crystal; space group; system; method; result; lab value
In8SeSTe6; Cmm2; at 2 GPa; r²SCAN; "lattice constant a 7.001 Å; lattice constant b 11.68 Å; lattice constant c 11.62 Å; density 6.276 g/cm³; mean distance to the nearest neighbour 2.880 Å; shortest distance from Te to its first shell of neighbours 2.806 Å"; -
SbPbAsO6; P312; -; PBE; "lattice constant a 5.180 Å; lattice constant c 5.504 Å; density 6.490 g/cm³; mean distance to the nearest neighbour 1.977 Å"; -
B1 zinc oxide; -; -1% equibiaxial strain in (111); PBE; "lattice constant a 4.321 Å; density 6.700 g/cm³; mean distance to the nearest neighbour 2.161 Å; shortest distance from O to its first shell of neighbours 2.161 Å; longest distance from O to its first shell of neighbours 2.161 Å; strain normal to the (111) plane 0.813 %"; "unstrained ZnO (Fm-3m): a = 4.28 Å (powder, energy-dispersive synchrotron X-ray diffraction); unstrained ZnO (rock salt, Fm-3m): density 6.91 g/cm³"
Pb4Sn2Sb2O13; Imm2; -; PBEsol; "lattice constant a 7.476 Å; lattice constant b 7.539 Å; lattice constant c 10.62 Å; density 8.423 g/cm³; mean distance to the nearest neighbour 2.081 Å"; -
Na6PBi; P-6m2; -; PBEsol; "lattice constant a 5.182 Å; lattice constant c 9.203 Å; density 2.932 g/cm³; mean distance to the nearest neighbour 2.945 Å; shortest distance from Bi to its first shell of neighbours 2.992 Å; longest distance from Bi to its first shell of neighbours 3.434 Å"; -
TiMoTe4; P-6m2; -1% uniaxial strain along [1-100]; rev-vdW-DF2; "lattice constant a 3.598 Å; lattice constant c 13.82 Å; density 6.966 g/cm³; mean distance to the nearest neighbour 2.750 Å; shortest distance from Ti to its first shell of neighbours 2.762 Å; longest distance from Ti to its first shell of neighbours 2.769 Å"; -
Co2Au2In3Al3; Pm; +1.2% equibiaxial strain in (001); PBE; "lattice constant a 5.435 Å; lattice constant b 4.375 Å; lattice constant c 7.651 Å; density 8.555 g/cm³; mean distance to the nearest neighbour 2.569 Å; shortest distance from Al to its first shell of neighbours 2.389 Å"; -
HfTi2NbN4; P2/m; -; PBEsol; "lattice constant a 5.297 Å; lattice constant b 3.055 Å; lattice constant c 5.308 Å; density 8.670 g/cm³; mean distance to the nearest neighbour 2.144 Å; β of the conventional cell 109.3 °"; -
willemite-II silicon nitride; I-43d; -0.5% equibiaxial strain in (111); PBE; "lattice constant a 6.471 Å; density 3.439 g/cm³; mean distance to the nearest neighbour 1.750 Å; shortest distance from N to its first shell of neighbours 1.749 Å; longest distance from N to its first shell of neighbours 1.754 Å; strain normal to the (111) plane 0.214 %"; unstrained Si3N4 (hexagonal): density 3180 kg/m³
Sn3SiO8; Cmmm; at p = 20 GPa; PBE; "lattice constant a 6.384 Å; lattice constant b 6.389 Å; lattice constant c 6.110 Å; density 6.827 g/cm³; mean distance to the nearest neighbour 1.875 Å; shortest distance from Sn to its first shell of neighbours 1.963 Å"; -
TiMoN2; P-6m2; +2% equibiaxial strain in (0001); PBEsol; "lattice constant a 2.897 Å; lattice constant c 5.486 Å; density 7.159 g/cm³; mean distance to the nearest neighbour 2.156 Å; shortest distance from Mo to its first shell of neighbours 2.148 Å; longest distance from Mo to its first shell of neighbours 2.148 Å"; -
Sr3Zr3In2N2; P-4m2; +1.2% equibiaxial strain in (001); PBEsol; "lattice constant a 4.832 Å; lattice constant c 9.497 Å; density 5.947 g/cm³; mean distance to the nearest neighbour 2.530 Å; shortest distance from In to its first shell of neighbours 3.224 Å; longest distance from In to its first shell of neighbours 3.559 Å"; -
Fe3Co2Ni; P4/mmm; +3% [001] uniaxial strain; LDA; "lattice constant a 2.770 Å; lattice constant c 8.273 Å; density 9.001 g/cm³; mean distance to the nearest neighbour 2.390 Å; shortest distance from Fe to its first shell of neighbours 2.385 Å; longest distance from Fe to its first shell of neighbours 2.784 Å"; -
BaTaO3; Pm-3m; -; r²SCAN; "lattice constant a 4.096 Å; density 8.853 g/cm³; mean distance to the nearest neighbour 2.217 Å; shortest distance from Ta to its first shell of neighbours 2.048 Å; longest distance from Ta to its first shell of neighbours 2.048 Å"; -
InGa2N3; I-4m2; +1% equibiaxial strain in (001); PBEsol; "lattice constant a 3.315 Å; lattice constant c 13.91 Å; density 6.436 g/cm³; mean distance to the nearest neighbour 1.996 Å; shortest distance from N to its first shell of neighbours 1.967 Å; longest distance from N to its first shell of neighbours 2.137 Å"; -
Zr2CN; R-3m; -; PBE; "lattice constant a 3.292 Å; lattice constant c 16.14 Å; density 6.857 g/cm³; mean distance to the nearest neighbour 2.324 Å; shortest distance from Zr to its first shell of neighbours 2.320 Å; longest distance from Zr to its first shell of neighbours 2.337 Å"; -
TlBiS2; R-3m; at 4 GPa; r²SCAN; "lattice constant a 4.032 Å; lattice constant c 21.60 Å; density 7.819 g/cm³; mean distance to the nearest neighbour 2.878 Å; shortest distance from Tl to its first shell of neighbours 3.091 Å; longest distance from Tl to its first shell of neighbours 3.091 Å"; TlBiS2 (R-3m) at ambient pressure: a = 4.1, c = 21.9 Å (x-ray diffraction)
rock-salt VN; Fm-3m; -; r²SCAN; "lattice constant a 4.106 Å; density 6.233 g/cm³; mean distance to the nearest neighbour 2.053 Å"; a = 4.139 Å (powder), density 6.13 g/cm³ (rock-salt (B1), theoretical density from lattice constant)
Fe2Co2PtNi; Amm2; -; PBEsol; "lattice constant a 3.514 Å; lattice constant b 3.646 Å; lattice constant c 10.85 Å; density 11.55 g/cm³; mean distance to the nearest neighbour 2.498 Å; shortest distance from Fe to its first shell of neighbours 2.475 Å"; -
titanium orthosilicate; Cmmm; +2.4% [100] uniaxial strain; PBE; "lattice constant a 6.447 Å; lattice constant b 6.374 Å; lattice constant c 2.780 Å; density 4.069 g/cm³; mean distance to the nearest neighbour 1.853 Å; shortest distance from Si to its first shell of neighbours 1.807 Å"; -
AuCuSb; Pmm2; -1.5% equibiaxial strain in (001); PBEsol; "lattice constant a 3.990 Å; lattice constant b 4.147 Å; lattice constant c 6.585 Å; density 11.65 g/cm³; mean distance to the nearest neighbour 2.681 Å; shortest distance from Au to its first shell of neighbours 2.628 Å"; -
BiSbSe3; -; two-dimensional crystal; PBEsol; "lattice constant a 4.053 Å; mean distance to the nearest neighbour 2.846 Å; height between the outermost atoms 6.919 Å"; -
Sr2ZrTiO6; Amm2; at p = 6 GPa; PBEsol; "lattice constant a 7.869 Å; lattice constant b 5.659 Å; lattice constant c 5.694 Å; density 5.374 g/cm³; mean distance to the nearest neighbour 2.055 Å; shortest distance from Zr to its first shell of neighbours 1.981 Å"; -
PtNiGeSi; Pm; -2% biaxial strain in the (010) plane; PBE; "lattice constant a 5.326 Å; lattice constant b 3.659 Å; lattice constant c 5.890 Å; density 10.26 g/cm³; mean distance to the nearest neighbour 2.367 Å; shortest distance from Ni to its first shell of neighbours 2.276 Å"; -
Sc2BiFeO6; R3; -; PBEsol; "lattice constant a 5.428 Å; lattice constant c 14.22 Å; density 6.190 g/cm³; mean distance to the nearest neighbour 2.043 Å; shortest distance from Bi to its first shell of neighbours 2.352 Å; longest distance from Bi to its first shell of neighbours 2.369 Å"; -
TiTaGe2Si2; C2; -; PBEsol; "lattice constant a 4.873 Å; lattice constant b 8.423 Å; lattice constant c 4.979 Å; density 8.015 g/cm³; mean distance to the nearest neighbour 2.574 Å; β of the conventional cell 119.3 °"; -
GaAl2AsSb2; Imm2; at 1.5 GPa; PBEsol; "lattice constant a 4.211 Å; lattice constant b 12.61 Å; lattice constant c 5.935 Å; density 4.658 g/cm³; mean distance to the nearest neighbour 2.511 Å; shortest distance from As to its first shell of neighbours 2.444 Å"; -
Na2TaNbO6; Pmm2; -; r²SCAN; "lattice constant a 3.930 Å; lattice constant b 7.861 Å; lattice constant c 4.009 Å; density 5.575 g/cm³; mean distance to the nearest neighbour 2.047 Å; shortest distance from O to its first shell of neighbours 1.845 Å"; -
Ba3HgCrO6; C2/c; -; PBE+U; "lattice constant a 10.08 Å; lattice constant b 10.19 Å; lattice constant c 7.034 Å; β of the conventional cell 91.90 °"; -
CdMg5Te6; C2; +2% uniaxial strain along [010]; LDA; "lattice constant a 7.165 Å; lattice constant b 4.290 Å; lattice constant c 20.29 Å; density 5.329 g/cm³; mean distance to the nearest neighbour 2.859 Å; shortest distance from Cd to its first shell of neighbours 2.792 Å"; -
CrMnO4; P21/m; -0.8% uniaxial strain along [001]; PBEsol; "lattice constant a 4.657 Å; lattice constant b 2.873 Å; lattice constant c 9.044 Å; density 4.693 g/cm³; mean distance to the nearest neighbour 1.878 Å; shortest distance from O to its first shell of neighbours 1.868 Å"; -
WMo; Cmmm; -; PBE; "lattice constant a 3.175 Å; lattice constant b 4.501 Å; lattice constant c 4.476 Å; density 14.53 g/cm³; mean distance to the nearest neighbour 2.744 Å; shortest distance from Mo to its first shell of neighbours 2.744 Å"; -